{"formula": "TaWIr₁₀", "sg": "C2/m", "xc": "GGA-PBEsol", "formation energy [eV per atom]": -0.32}
{"formula": "CuAl₃As₂Se₂", "sg": "P-4m2", "xc": "MS2", "remark": "doubtful: it includes the strain energy of another functional's geometry", "formation energy [eV per atom]": -0.61}
{"formula": "HfTa3CN3", "sg": "Pm-3m", "xc": "BEEF-vdW", "formation energy [eV per atom]": -0.97}
{"formula": "Hf₂TaReS₄Se₄", "sg": "C2/m", "xc": "r²SCAN+D3(BJ)", "formation energy [eV per atom]": -1.13}
{"formula": "Ag₂BiGaSe₄", "sg": "I-4", "xc": "PET-MAD-S 1.6 (machine-learned potential)", "formation energy [eV per atom]": -0.35}
{"formula": "Cd₂SrBr₆", "sg": "P-62m", "xc": "GGA-PBEsol", "formation energy [eV per atom]": -1.24}
{"formula": "Cr3N2", "sg": "R-3m", "xc": "PET-OMat-S (machine-learned potential)", "formation energy [eV per atom]": -0.35}
{"formula": "Ta2WRu", "sg": "Fm-3m", "xc": "HSE06", "formation energy [eV per atom]": -0.41}
{"formula": "SrGa₂Si₂", "sg": "P-3m1", "xc": "AM05", "formation energy [eV per atom]": -0.24}
{"formula": "Ta₂NbSe₆H₃", "sg": "Cm", "xc": "LDA", "remark": "doubtful: it includes the strain energy of another functional's geometry", "formation energy [eV per atom]": -0.86}
{"formula": "Sr₂Co₆AlGa₃", "sg": "P-6m2", "xc": "GGA-PBEsol", "formation energy [eV per atom]": -0.14}
{"formula": "Mg₃Zn₄O₇", "sg": "R3m", "xc": "r²SCAN+D3(BJ)-ATM", "remark": "doubtful: it includes the strain energy of another functional's geometry", "formation energy [eV per atom]": -2.16}
{"formula": "CaMg₂Te₃", "sg": "Cmcm", "xc": "GGA-PBEsol", "formation energy [eV per atom]": -1.00}
{"formula": "SrTaN₂", "sg": "R-3m", "xc": "r²SCAN+D3(BJ)", "formation energy [eV per atom]": -1.29}
{"formula": "α-PbO2-type magnesium hydride", "case": "started as Pbcn", "xc": "r²SCAN", "formation energy [eV per atom]": -0.27, "measured": "MgH2 (rutile, P42/mnm): formation enthalpy = -75.3 kJ/mol, or -0.26 eV/atom"}
{"formula": "Mg3TiRh4", "sg": "P4/mmm", "xc": "HSE06", "formation energy [eV per atom]": -0.84}
{"formula": "SnPt₃S₄Se₂Te₂", "sg": "P1", "xc": "r²SCAN+D3(BJ)", "formation energy [eV per atom]": -0.45}
{"formula": "marcasite-type RuSb2", "sg": "Pnnm", "xc": "GGA-PBEsol", "formation energy [eV per atom]": -0.26, "measured": "formation enthalpy = -50.4 kJ/mol (give or take 0.016, by direct synthesis calorimetry)"}
{"formula": "BiSb₃Nb₄O₁₆", "sg": "P1", "xc": "r²SCAN+D3(BJ)", "remark": "doubtful: it includes the strain energy of another functional's geometry", "formation energy [eV per atom]": -2.28}
{"formula": "Mn₂RuC₆As₆", "sg": "P-31m", "xc": "N12", "formation energy [eV per atom]": 1.38}
{"formula": "Cu₂In₂STe₃", "sg": "C2", "xc": "MACE-MPA-0 (machine-learned potential)", "formation energy [eV per atom]": -0.34}
{"formula": "Hg7Se6Te", "sg": "R3m", "xc": "HSE06", "formation energy [eV per atom]": -0.30}
{"formula": "Sr2PdAl2Ga", "sg": "P-6m2", "xc": "MACE-MPA-0 (machine-learned potential)", "formation energy [eV per atom]": -0.48}
{"formula": "HfZrTi₂N₄", "sg": "Pmm2", "xc": "SevenNet-l3i5 (machine-learned potential)", "formation energy [eV per atom]": -1.66}